{"formula": "BaSrSI2", "sg": "P1, triclinic", "xc": "r2SCAN+D3(BJ)", "V/N [Å³ per atom]": 39.9}
{"formula": "Rb3LuSc2Po6", "sg": "C2/m, monoclinic", "xc": "HLE17", "remark": "doubtful", "average electron effective mass [m₀]": 0.98}
{"formula": "Zn13Al2", "sg": "R-3m", "xc": "r2SCAN+D4", "DOS within ~0.4 eV of EF [states/eV per atom]": 0.279}
{"formula": "FrKAg2Te2", "sg": "P-3m1", "case": "Bi substituting for Te, 1 in 8", "xc": "DFT (PBEsol)", "substitution energy [eV]": 1.73}
{"formula": "Ti2NiZn5", "sg": "I4/mmm", "case": "(100) surface, 7.7 Å film", "xc": "MACE-MPA-0 (machine-learned potential)", "specific surface energy [J m-2]": 1.37}
{"formula": "Sr2Zn2Sb2O", "sg": "P6_3/mmc, hexagonal", "case": "neutral Sr self-interstitial (Sr_i), 42-atom cell, from the pure elements", "xc": "HSE06 hybrid DFT", "remark": "doubtful: it includes the strain energy of another functional's geometry", "energy of formation [eV]": 2.48}
{"formula": "Na4HgP2", "sg": "R-3m", "case": "(11-20) surface, 5.0 Å film", "xc": "revTPSS", "electron affinity (EA) [eV]": 1.94}
{"formula": "MgHf2O5", "sg": "Cmc21", "case": "neutral Hf-on-Mg antisite, 32-atom cell, from the pure elements", "xc": "SevenNet-0 (machine-learned potential)", "energy of formation [eV]": 1.71}
{"formula": "Cu2ZnSnS4", "sg": "I-42m", "case": "Mn substituting for Cu, 25% Mn", "xc": "LDA+U", "remark": "doubtful: the moment doesn't fit the electron count, so bands are partly filled on this k-mesh", "net μ_spin per cell [Bohr magnetons]": 4.658, "maximum site-projected spin moment [Bohr magnetons]": 4.418}
{"formula": "VMnRuZn (110) surface", "sg": "F-43m, cubic", "case": "6.2 Å film", "xc": "r2SCAN meta-GGA", "remark": "doubtful", "calculated Eg [eV]": 0.00}
{"formula": "bismuth indate", "sg": "Pna2_1, orthorhombic", "observed": "volume = 13.99 Å³/atom (diffraction)", "xc": "r2SCAN+rVV10", "V/N [Å³ per atom]": 13.9}
{"formula": "Pb4SnS4Te (11-20) surface", "sg": "R3m, rhombohedral", "case": "8.5 Å film", "xc": "r2SCAN meta-GGA", "VBM depth below vacuum [eV]": 4.52}
{"formula": "CuMnZrS4", "sg": "Imma, orthorhombic", "case": "neutral Zr monovacancy (V_Zr), 28-atom cell", "xc": "PBEsol+DMFT", "largest local d moment surviving at long times in the paramagnet [Bohr magnetons]": 3.334, "largest instantaneous d-shell moment m_inst [Bohr magnetons]": 3.553}
{"formula": "Ce2Pd4PtGa3", "sg": "P-4m2, tetragonal", "xc": "DFT (PBEsol)", "V/N [Å³ per atom]": 18.2}
{"formula": "RhNi3Al4 (110) surface", "sg": "P4/mmm, tetragonal", "case": "10.2 Å film", "xc": "WC", "DOS within ~0.2 eV of EF [states/eV per atom]": 0.503}
{"formula": "Ba2OTe", "sg": "P4/nmm", "case": "S substituting for O, 1 in 8", "observed": "undoped Ba2OTe (P4/nmm): optical gap = 3.0 eV (approximate value)", "xc": "DD-PBE0", "calculated maximum gap around the Fermi energy [eV]": 2.812, "calculated gap between the highest occupied and lowest unoccupied levels [eV]": 2.812}